DFT results

We ran r2SCAN meta-GGA on aluminum monoxycarbide (R-3m) (at 12 GPa) (remark: without LO-TO splitting) and found that its maximum zone-center phonon frequency (no LO-TO splitting) is 846 cm⁻¹.

When Ir2VZn (P4/mmm) (under biaxial strain of -1% in the (001) plane) is calculated with r2SCAN meta-GGA (remark: without LO-TO splitting), the maximum zone-center phonon frequency (no LO-TO splitting) is 297 cm⁻¹.

When CsMgTlF4 (I4mm) is calculated with HSE06 hybrid DFT (remark: without LO-TO splitting), the maximum zone-center phonon frequency (no LO-TO splitting) is 468 cm⁻¹.

As measured, GaInP2 (alloy, F-43m) has a highest zone-centre phonon of 372 cm⁻¹ (infrared transmission). We ran GFN1-xTB (tight binding) on GaInP2 (R3m) (remark: without LO-TO splitting) and found that its maximum zone-center phonon frequency (no LO-TO splitting) is 369 cm⁻¹.

We ran SevenNet-0+D3(BJ) (machine-learned potential) on Al4GeO10Si (Amm2) (remark: without LO-TO splitting) and found that its maximum zone-center phonon frequency (no LO-TO splitting) is 930 cm⁻¹.

We ran DFT (PBEsol) on SeSi2TeZr2 (P4mm) (under biaxial strain of -2% in the (110) plane) (remark: without LO-TO splitting) and found that its maximum zone-center phonon frequency (no LO-TO splitting) is 350 cm⁻¹.

We ran DFT (PBEsol) on HOSeY (P21/m) (-4.5% (001) biaxial strain, out-of-plane dimension fixed) (remark: without LO-TO splitting) and found that its maximum zone-center phonon frequency (no LO-TO splitting) is 3440 cm⁻¹.

We ran DFT (PBEsol) on FePt5 (Cmmm) (remark: without LO-TO splitting) and found that its maximum zone-center phonon frequency (no LO-TO splitting) is 204 cm⁻¹.